* Pd₅CaAs₂ [Immm]: DFT-r2SCAN bulk resistivity at room temperature 74.0 micro-ohm cm
* Ti8ON7 [Fm-3m]: DFT-r2SCAN bulk resistivity at room temperature 32.0 micro-ohm cm
* C15 TaV2 [Fd-3m]: PBEsol+SOC bulk resistivity at room temperature 73.0 micro-ohm cm
* AlNi₃Mg₂ [R3̄m]: DFT-r2SCAN bulk resistivity at room temperature 9.2 micro-ohm cm
* PtCaSi [P2₁3]: PBEsol+SOC bulk resistivity at room temperature 33.0 micro-ohm cm
* Fe₅B₃ [I4/mcm]: DFT-PBEsol bulk resistivity at room temperature 45.0 micro-ohm cm
* YbPdH3 [Pm-3m]: DFT-r2SCAN bulk resistivity at room temperature 8.5 micro-ohm cm
* Ni3Sn-type LaAl3 [P63/mmc]: DFT-r2SCAN bulk resistivity at room temperature 25.0 micro-ohm cm
* Y3GaSi3 [Imm2]: DFT-r2SCAN bulk resistivity at room temperature 32.0 micro-ohm cm
* InCuSm [P6̄2m]: DFT-r2SCAN bulk resistivity at room temperature 38.0 micro-ohm cm
* Zr4Al3 [P6/mmm]: DFT-r2SCAN bulk resistivity at room temperature 23.0 micro-ohm cm; vs experiment: resistivity 105.6 μΩ cm (293 K)
* Pd₄Mn [I4/m]: DFT-PBEsol bulk resistivity at room temperature 26.0 micro-ohm cm
* Nb₃Si₂ [P4/mbm]: DFT-r2SCAN bulk resistivity at room temperature 45.0 micro-ohm cm
* AuCu3-type In₃Y [Pm3̄m]: DFT-r2SCAN bulk resistivity at room temperature 13.0 micro-ohm cm; vs experiment: resistivity 8 μΩ cm (single crystal, 295 K, four-wire resistance)
* GaPtTh [P6̄2m]: DFT-r2SCAN bulk resistivity at room temperature 44.0 micro-ohm cm
* Sc2Mg2Ag [I4/mmm]: DFT-r2SCAN bulk resistivity at room temperature 31.0 micro-ohm cm
* Heusler AlTaNi₂: DFT-r2SCAN bulk resistivity at room temperature 63.0 micro-ohm cm
* Sc₄SbS₂ [Cmcm]: PBEsol+SOC bulk resistivity at room temperature 72.0 micro-ohm cm
* Rh₇Sc₄Ge₆ [Im3̄m]: DFT-r2SCAN bulk resistivity at room temperature 42.0 micro-ohm cm
* CoWP₂ [P6₃/mmc]: DFT-r2SCAN bulk resistivity at room temperature 26.0 micro-ohm cm
* Rh6Sn5B2 [P-62m]: DFT-r2SCAN bulk resistivity at room temperature 20.0 micro-ohm cm
* ZrTiTe4 [P2/m]: DFT-r2SCAN bulk resistivity at room temperature 150.0 micro-ohm cm
* B27 titanium monosilicide: DFT-r2SCAN bulk resistivity at room temperature 21.0 micro-ohm cm; vs experiment: resistivity 61 μΩ cm (B27)
* SnGaSr [P6₃/mmc]: DFT-r2SCAN bulk resistivity at room temperature 71.0 micro-ohm cm